Simulation summary

| Crystal | Space group | Case | Functional | Remark | Result | experiment |
|---|---|---|---|---|---|---|
| orthorhombic Cu2GeSe3 | Imm2 | - | PBEsol | - | density of states N(E) averaged over approximately E_F ± 0.2 eV 0.152 states/eV per atom | - |
| Ruddlesden–Popper Sr4Ti3O10 | - | (001)-plane biaxial strain: -1% | PBEsol | - | calculated minimum direct energy gap 2.194 eV | - |
| ZrRh2Pd | P4/mmm | - | r2SCAN | - | ab-plane ρ × λ 7.702 10⁻¹⁶ Ω m²; bulk resistivity × MFP, c direction 8.602 10⁻¹⁶ Ω m² | - |
| Hf3Sn | Pm-3m | with the lattice vectors of Ti3Sn | r2SCAN | - | density of states N(E) averaged over approximately E_F ± 0.2 eV 0.828 states/eV per atom; average Fermi velocity 3.918 10⁵ m/s | - |
| WMoSe4 | Cm | at 6 GPa | optPBE-vdW | - | atomic volume 19 Å3/atom | - |
| ordered Cd0.75Zn0.25Se | Amm2 | under +1.2% shear between [010] and [100] | r2SCAN | without LO-TO splitting | highest Γ-point phonon frequency 195 cm^-1 | - |
| Fr2MgTe2 | Ibam | - | r2SCAN | - | atomic volume 47 Å3/atom | - |
| Ca3MgTe4 | Pm-3m | - | r2SCAN | - | bulk modulus K 42 GPa | - |
| AuAsO4 | I-4 | - | HSE06 | - | E_form -0.7 eV per atom | - |
| Au2B | P6_3/mmc | with the lattice vectors of Pt2B | r2SCAN | - | intrinsic resistivity at 300 K 10 μΩ·cm | - |
| RbKCdTe2 | I-4m2 | - | WC | - | E_form -0.7 eV per atom | - |
| antiperovskite Sr3NSb | - | (001)-plane biaxial strain: -1% | HSE12s | - | calculated E_g 0.9 eV | Sr3NSb (Pm-3m): optical gap 1.15 eV (at an unstated temperature, by diffuse reflectance, on a powder) |
| BaMgPF | P4/nmm | - | PBEsol | - | calculated E_g 1.7 eV | - |
| ordered W0.5Mo0.5Pt | P4/mmm | - | SOGGA | - | density of states N(E) averaged over approximately E_F ± 0.2 eV 0.833 states/eV per atom; average Fermi velocity 4.200 10⁵ m/s | - |
| ZrSnSi2CGe3 | Cm | - | HSE06 | - | atomic volume 20 Å3/atom | - |
| Cd2ZnSeTe2 | C222 | - | r2SCAN | without LO-TO splitting | highest Γ-point phonon frequency 188 cm^-1 | - |